MnSbS2Cl in Pnma, orthorhombic by r²SCAN+rVV10 → density 4.01 g/cm^3, formation energy with respect to competing phases 37 meV atom⁻¹, cohesion energy 3.62 eV atom⁻¹
Gd2BiAuO6 in P-1, triclinic by r²SCAN → density 9.39 g/cm^3, formation energy with respect to competing phases 35 meV atom⁻¹, cohesion energy 5.33 eV atom⁻¹
ordered Rb0.5Na0.5NiF3 in P4/mmm, tetragonal by HSE06 → calculated electronic band gap 6.2 eV
NdMn2Ge2 in I4/mmm by r²SCAN → V/N 19 Å^3/atom
MnFe4Ir8 in Cm by r²SCAN → formation energy -0.1 eV atom⁻¹
NiF3 in R-3, rhombohedral by r²SCAN+U → V/N 11 Å^3/atom
ZrIrSi in Pnma, compare: elements by LDA → LDA equilibrium volume 15.50 Å^3/atom, LDA formation energy -1.176 eV atom⁻¹
BaV2H6 in P6/mmm, hexagonal by r²SCAN → V/N 11 Å^3/atom
geversite (PtSb2) by PBE → formation energy -0.5 eV atom⁻¹; vs experimental value: formation enthalpy = -161 kJ/mol (at 298 K, by direct synthesis calorimetry)
WC-type MoC, compare: mixture by PBEsol against the same mixture → formation energy with respect to competing phases (PBEsol) -68 meV atom⁻¹
Y2CrO5 in Pnma, orthorhombic by r²SCAN+U → calculated electronic band gap 1.4 eV
Tl2HgF4 in I4/mmm, tetragonal by HSE06 → calculated lowest direct bandgap 4.26 eV, density 7.83 g/cm^3, formation energy with respect to competing phases 44 meV atom⁻¹
AgSnF6 in P21/c by r²SCAN → density 5.01 g/cm^3, formation energy with respect to competing phases 67 meV atom⁻¹, cohesion energy 3.53 eV atom⁻¹
Sb2TeSe2 in P2_1/m, monoclinic by r²SCAN+rVV10 → V/N 30 Å^3/atom; vs experimental value: Sb2TeSe2 (R3m): volume = 28.79 Å³/atom (diffraction)
Li2CoI2Cl2 in Cmmm, orthorhombic by r²SCAN+rVV10 → largest atom-resolved magnetic moment 2.53 Bohr magnetons, magnetic polarization J 0.00 T, lowest energy among non-FM spin configurations, referenced to FM -11 meV per magnetic atom
Li2FeTiO4 in Cm by r²SCAN+U → shear modulus μ 77 GPa, Young's modulus (Y) 187 GPa
LaCuAsH in P3m1, trigonal by PBE → density 6.92 g/cm^3, formation energy with respect to competing phases -87 meV atom⁻¹, cohesion energy 4.12 eV atom⁻¹
Rb2Te7 in R-3, rhombohedral by r²SCAN+rVV10 → formation energy -0.4 eV atom⁻¹
HgFe2TaO6 in P-1, triclinic by r²SCAN+U → calculated electronic band gap 2.5 eV
defect pyrochlore PbReO3 by r²SCAN → formation energy -1.4 eV atom⁻¹
Pb2FeTaO6 in Amm2 by r²SCAN+U → magnetic moment 0.0 Bohr magnetons per atom
KSbN2 in R-3m, rhombohedral by HSE06 → calculated lowest direct bandgap 3.05 eV
BaCdBi2 in I4/mmm, tetragonal by r²SCAN → magnetic moment 0.0 Bohr magnetons per atom
RbCaI3 in Pnma, orthorhombic by PBE → density 3.81 g/cm^3, formation energy with respect to competing phases -3 meV atom⁻¹, cohesion energy 2.92 eV atom⁻¹
BaPb3F8 in Pm, monoclinic by PBE0 → calculated electronic band gap 6.4 eV
Co2OsPd2 in P4/mmm, tetragonal by r²SCAN → largest atom-resolved magnetic moment 2.25 Bohr magnetons, magnetic polarization J 0.45 T, absolute spin polarisation at the Fermi level 21 %, lowest energy among non-FM spin configurations, referenced to FM -26.2 meV per magnetic atom
NiCoTa2Te2 in R3m by r²SCAN+rVV10 → V/N 21 Å^3/atom
LaAu2Ge2 in I4/mmm, tetragonal, no spin by r²SCAN → V/N 21 Å^3/atom
Ti2W4Ni3B6 in Immm, orthorhombic by r²SCAN → formation energy -0.6 eV atom⁻¹
LuPdAl in P-62m by r²SCAN → V/N 19 Å^3/atom
Co in P63/mmc by r²SCAN → density 9.15 g/cm^3, formation energy with respect to competing phases 28 meV atom⁻¹, cohesion energy 4.70 eV atom⁻¹, DOS at EF 0.78 per eV per atom; vs experimental value: Co (hcp, P63/mmc): cohesive energy = 102 kcal/mol (heat of sublimation); Co (α): density = 8.9 g/cm³ (293 K)
TaNb2S6 in P-31m, trigonal by r²SCAN+rVV10 → calculated electronic band gap 0.0 eV